Calculated properties

Compound, Space group, Case, Theory, Remark, Result, lab value
orthorhombic ordered Sn₀.₂₅Si₀.₇₅, No. 42, +2% strain applied along the [001] axis, GFN1-xTB (tight binding), -, wavenumber of the lowest-lying optical phonon at the Brillouin zone centre (negative if imaginary) 77.59 cm-1, -
orthorhombic O₅Ta₂, No. 59, "+2.25% biaxial strain in (001), no Poisson relaxation", LDA, -, theoretical E_g^dir 2.619 eV, "unstrained O5Ta2 (Amm2): band gap = 4.0 eV (powder, diffuse reflectance)"
tetragonal AlLu₂MnO₆, No. 123, -, PET-OMat-S (machine-learned potential), -, wavenumber of the lowest-lying optical phonon at the Brillouin zone centre (negative if imaginary) -160.3 cm-1, -
Si2N2O, Cmc21, -1% uniaxial strain along [001], PBEsol, -, "ΔE vs. the undeformed cell 1.193 meV/atom; σ (uniaxial, tension positive) -2.978 GPa", -
hexagonal Cr₂SbTe, No. 187, ε_biax = +2.4% in the (0001) plane, PBEsol, -, average DOS within approximately ±0.2 eV of the Fermi level 0.571 states/eV per atom; average Fermi velocity 4.202 10⁵ m/s; spin polarization P close to the Fermi level 30.61 %; largest local magnetic moment (spin contribution) 2.991 Bohr magnetons; ΔE vs. the undeformed cell 10.53 meV/atom; average in-plane stress (tensile positive) 3.456 GPa, -
cubic In₂LiPd, No. 225, -, PET-MAD-S 1.6 (machine-learned potential), -, compression modulus 72 GPa, -
L10 PtPd, P4/mmm, -1% biaxial strain in the (001) plane, EAM (force field), -, mean atomic volume 14.7 Å³ per atom, -
CoNi2Si6, I4/mmm, at 3 GPa, GFN1-xTB (tight binding), -, mean atomic volume 14.1 Å³ per atom, -
tetragonal CNTi₄, No. 119, -, optB88-vdW, -, theoretical bandgap 0.00 eV, -
orthorhombic ordered Sb₂S₁.₅Se₁.₅, No. 26, "+3.6% [001] uniaxial strain, lateral dimensions fixed", PBEsol+D3, -, direction-averaged hole mass m_h (harmonic mean) 0.617 m_0, -
orthorhombic GeN₂Zn, -, -, PET-OMAD-S (machine-learned potential), -, mean atomic volume 11.3 Å³ per atom, volume = 11.40 Å³/atom (diffraction)
trigonal S₃SnTeW, No. 156, -, r2SCAN+D3(BJ), -, formation energy -0.30 eV per atom, -
monoclinic CNZr₄, No. 13, -, LDA, -, average DOS within approximately ±0.4 eV of the Fermi level 0.565 states/eV per atom, -
orthorhombic NbSi₂Ti, No. 47, -1.5% strain applied along the [010] axis, LDA, -, "average DOS within approximately ±0.2 eV of the Fermi level 0.585 states/eV per atom; average Fermi velocity 4.599 10⁵ m/s; ΔE vs. the undeformed cell 1.578 meV/atom; σ (uniaxial, tension positive) -2.457 GPa", -
Ru3IrO8, Cmmm, -1% biaxial strain in the (010) plane, r²SCAN, -, strain perpendicular to the (010) plane 0.524 %, -
monoclinic B₈CrFe, No. 10, ε_biax = -2.4% in the (001) plane, PBE, "doubtful: the average over energy may be far from the value at the Fermi level itself, and can even change the other way", average DOS within approximately ±0.2 eV of the Fermi level 0.214 states/eV per atom, -